First-principles data

cubic BiTi6Sb (space group F4_132) by PBE → formation energy -0.27 eV/atom
hexagonal Zn3Ca2SiP2 (space group P6_3/mmc) by r2SCAN → formation energy -0.72 eV/atom
hexagonal AlNiU (space group P-62m) by r2SCAN → formation energy -0.37 eV/atom
hexagonal PdLi2 (space group P6/mmm) by r2SCAN → formation energy -0.34 eV/atom
PbV3O6(PO4) (space group P1) by r²SCAN+U → formation energy -2.33 eV/atom
cubic NbSmBa2O6 (space group Fm-3m) by r2SCAN → formation energy -3.33 eV/atom
hexagonal AgBaAs (space group P6_3/mmc) by r2SCAN → formation energy -0.95 eV/atom
SrRh2B2 (space group I4/mmm) by r2SCAN → formation energy -0.61 eV/atom
rock-salt RbF (space group Fm-3m) by HSE06 → formation energy -2.73 eV/atom [lab value: formation enthalpy -549 kJ/mol (298 K)]
tetragonal Ga2Fe3Ge3 (space group P-4n2) by LDA → formation energy -0.21 eV/atom
triclinic BeMgLaH7 (space group P1) by r2SCAN → formation energy -0.35 eV/atom
rhombohedral VTl3I6 (space group R3) by r²SCAN+U+rVV10 → formation energy -0.60 eV/atom
orthorhombic Mg2GeSe4 (space group Pnma) by HSEsol → formation energy -0.98 eV/atom
orthorhombic Mn3Na2S4 (space group Ibam) by r²SCAN+rVV10 → formation energy -1.15 eV/atom
monoclinic BiRa3O3Br3 (space group P2_1/m) by r²SCAN+rVV10 → formation energy -2.38 eV/atom
orthorhombic Cu5K4O10 (space group Fmmm) by r2SCAN → formation energy -1.02 eV/atom
diopside (CaMgSi2O6) (space group C2/c) by PBE → formation energy -2.91 eV/atom [lab value: formation enthalpy -3203.3 kJ/mol (diopside, 298.15 K)]
orthorhombic PdCoCsF5 (space group Imma) by r²SCAN+U → formation energy -2.23 eV/atom
Li2MoTcO6 (space group R3) by r2SCAN → formation energy -2.05 eV/atom
monoclinic CuCs2Sb (space group C2/m) by r2SCAN → formation energy -0.38 eV/atom
tetragonal MgBaSi (space group P4/nmm) by r2SCAN → formation energy -0.48 eV/atom
orthorhombic CuHCl2F (space group Pnma) by r2SCAN → formation energy -1.05 eV/atom
monoclinic TaSe2Cl2 (space group C2/m) by r²SCAN+rVV10 → formation energy -1.10 eV/atom
rhombohedral In2Se3 (space group R3m) by r2SCAN → formation energy -0.69 eV/atom [lab value: formation enthalpy -275.8 kJ/mol (recommended value from an assessment of experiments)]